{"compound": "VSSe", "space_group": "P6_3mc", "system": "on the lattice of MoSSe", "method": "r2SCAN", "density of states within about 0.2 eV of the Fermi level [states/eV per atom]": 0.131, "spin polarisation near the Fermi level [%]": -19.00, "largest spin moment on one atom [μB]": 0.971}
{"compound": "PbMg", "space_group": "R-3m", "method": "PBE", "density of states within about 0.2 eV of the Fermi level [states/eV per atom]": 0.319, "mean Fermi velocity [10⁵ m/s]": 11.62}
{"compound": "WTaSe2Te2", "space_group": "P-6m2", "method": "optB88-vdW", "density of states within about 0.2 eV of the Fermi level [states/eV per atom]": 0.535}
{"compound": "TaPtNi2Si4", "space_group": "Pm", "method": "PBE", "density of states within about 0.2 eV of the Fermi level [states/eV per atom]": 0.297}
{"compound": "PbSi3C2Ge2", "space_group": "Cmm2", "method": "PBE", "density of states within about 0.2 eV of the Fermi level [states/eV per atom]": 0.321}
{"compound": "TaOS", "space_group": "Pmn2_1", "system": "at 3 GPa", "method": "LAK", "density of states within about 0.2 eV of the Fermi level [states/eV per atom]": 0.452}
{"compound": "perovskite-type Mn4C", "system": "-2% biaxial strain in the (111) plane", "method": "optB86b-vdW", "remark": "doubtful", "density of states within about 0.2 eV of the Fermi level [states/eV per atom]": 0.822, "spin polarisation near the Fermi level [%]": 48.03, "largest spin moment on one atom [μB]": 3.048, "energy relative to the unstrained cell [meV/atom]": 11.68, "mean in-plane stress, positive in tension [GPa]": -9.019}
{"compound": "L10 PtCo", "space_group": "P4/mmm", "method": "rSCAN", "density of states within about 0.2 eV of the Fermi level [states/eV per atom]": 0.780, "mean Fermi velocity [10⁵ m/s]": 4.505, "spin polarisation near the Fermi level [%]": -61.64, "largest spin moment on one atom [μB]": 2.170, "experimental value": "ordered moment = 1.7 μB (for Co, on a powder)"}
{"compound": "W2RuAl5", "space_group": "P4/mmm", "method": "PBEsol", "density of states within about 0.2 eV of the Fermi level [states/eV per atom]": 0.558}
{"compound": "BiAgAuPd", "space_group": "R-3m", "method": "PBEsol", "density of states within about 0.2 eV of the Fermi level [states/eV per atom]": 0.318}
{"compound": "ZnPb2S2Te", "space_group": "I4mm", "system": "at 3 GPa", "method": "PBE", "density of states within about 0.2 eV of the Fermi level [states/eV per atom]": 0.212}
{"compound": "MnCoFe2", "space_group": "P4/mmm", "system": "on the lattice of Fe2CoPd", "method": "PBEsol", "density of states within about 0.2 eV of the Fermi level [states/eV per atom]": 1.156, "mean Fermi velocity [10⁵ m/s]": 2.505, "spin polarisation near the Fermi level [%]": 20.27, "largest spin moment on one atom [μB]": 2.703}
{"compound": "HfSi3C2Ge2", "space_group": "P3m1", "method": "LDA", "density of states within about 0.2 eV of the Fermi level [states/eV per atom]": 0.336}
{"compound": "SnNiCu2", "space_group": "F-43m", "method": "PBE", "density of states within about 0.2 eV of the Fermi level [states/eV per atom]": 0.400, "mean Fermi velocity [10⁵ m/s]": 8.150}
{"compound": "Cu3PS4", "space_group": "Pm", "system": "+1.6% biaxial strain in the (001) plane, other dimensions held", "method": "r2SCAN", "density of states within about 0.2 eV of the Fermi level [states/eV per atom]": 0.411, "energy relative to the unstrained cell [meV/atom]": 5.012, "mean in-plane stress, positive in tension [GPa]": 2.977}
{"compound": "NbW7", "space_group": "P-4m2", "system": "+1.6% uniaxial strain along [100], other dimensions held", "method": "PBE", "remark": "doubtful", "density of states within about 0.2 eV of the Fermi level [states/eV per atom]": 0.453}